Ga5InP6 in P-4m2, neutral antisite In on the P sublattice (site 1 of 3), cell size N_atoms = 24 by HSE06 hybrid DFT => theoretical widest gap near the Fermi level 0.538 eV, theoretical gap between filled and empty levels 0.000 eV
GaAl2P2As in Imm2, Mg replacing Al (next to 2 As and 2 P), 1 of 10 replaced by DFT (PBEsol) => theoretical widest gap near the Fermi level 1.193 eV, theoretical gap between filled and empty levels 0.000 eV
perovskite HfSrS3, K replacing Sr, 1 of 8 replaced by SCAN+rVV10 => theoretical widest gap near the Fermi level 1.798 eV, theoretical gap between filled and empty levels 0.000 eV
BeO in P42/mnm by DFT-LDA => theoretical widest gap near the Fermi level 7.263 eV, theoretical gap between filled and empty levels 7.263 eV [experiment: BeO (wurtzite, P63mc): band gap = 10.6 eV]
Ga6P3As2Sb in Pm, neutral antisite Sb on the As sublattice (site 1 of 2), cell size N_atoms = 24 by r2SCAN meta-GGA => theoretical widest gap near the Fermi level 0.970 eV, theoretical gap between filled and empty levels 0.970 eV
alpha-MoNiO4, In replacing Ni (site 2 of 2), 1 of 4 replaced by HISS => theoretical widest gap near the Fermi level 3.547 eV, theoretical gap between filled and empty levels 0.000 eV, net spin moment of the cell 5 μB, largest spin moment on one atom 1.775 μB [experiment: undoped MoNiO4 (monoclinic alpha-MoNiO4, C2/m): band gap = 2.35 eV (powder, UV-Vis absorption)]
TlScFr2Br6 in Fm-3m, neutral Tl interstitial, cell size N_atoms = 30 by HSE06 hybrid DFT => theoretical widest gap near the Fermi level 2.862 eV, theoretical gap between filled and empty levels 0.145 eV, net spin moment of the cell 1 μB, largest spin moment on one atom 0.255 μB
Mg2In3GaO8 in R-3m, neutral Ga vacancy, 56-atom cell by HSE06 hybrid DFT => theoretical widest gap near the Fermi level 2.776 eV, theoretical gap between filled and empty levels 0.323 eV, net spin moment of the cell 3 μB, largest spin moment on one atom 0.433 μB